DFT results

Within EAM (force field), orthorhombic Ti₂Au₃ (Cmcm) is found to have a cell volume per atom of 17.8 Å³/atom. orthorhombic NOCl (Pnma) (under 2 GPa) was studied in rVV10, where its cell volume per atom equals 16.1 Å³/atom. tetragonal Pt₃Ni₃GeSi₂ (I4̄m2) (under 6 GPa) was studied in MS2, where its cell volume per atom equals 13.7 Å³/atom. Within GGA-PBEsol, cubic CsSbN₂ (Fd3̄m) (remark: doubtful: two programs disagree under PBEsol) is found to have a cell volume per atom of 21.7 Å³/atom. orthorhombic AgSbS₂ (Pnma) (+1% (010) biaxial strain) was studied in HSE06, where its cell volume per atom equals 24.3 Å³/atom. Experiment gives unstrained AgSbS2 (C2/c) a volume of 23.17 Å³/atom (diffraction). Within r²SCAN, PtZn8 (I4/mmm) is found to have a cell volume per atom of 14.0 Å³/atom. Within r²SCAN, orthorhombic V₃WCN₂ (Imm2) (-2.4% (010) biaxial strain) is found to have a cell volume per atom of 9.6 Å³/atom. Within GGA-PBEsol, triclinic Li₂ZnBr₂I₂ (P1) (+1% axial strain in the [010] direction) is found to have a cell volume per atom of 30.1 Å³/atom. Within GGA-PBEsol, hexagonal Nb₃GeO₆ (P6₃22) is found to have a cell volume per atom of 13.0 Å³/atom. monoclinic Sn₄S₂OSe₃Te₂ (Pm) (+0.8% (001) biaxial strain) was studied in rev-vdW-DF2, where its cell volume per atom equals 25.5 Å³/atom. Within SevenNet-l3i5 (machine-learned potential), tetragonal Sr₂ScNbO₆ (P4/mcc) is found to have a cell volume per atom of 13.6 Å³/atom. Within PET-OMat-S (machine-learned potential), Ta3BC3 (Imm2) is found to have a cell volume per atom of 10.7 Å³/atom. Within r²SCAN, cubic NbO (Pm3̄m) (-0.75% axial strain in the [111] direction) is found to have a cell volume per atom of 12.5 Å³/atom. When unstrained NbO (Pm-3m) is measured, the volume is 12.44 Å³/atom (diffraction). Within r²SCAN, rhombohedral Li₄CdP₂ (R3̄m) is found to have a cell volume per atom of 19.0 Å³/atom. TlSe-type InGaSe₂ (under 0.5 GPa) was studied in PET-MAD-S 1.6 (machine-learned potential), where its cell volume per atom equals 25.7 Å³/atom. Within r²SCAN, ScIn3N4 (P-43m) is found to have a cell volume per atom of 15.4 Å³/atom.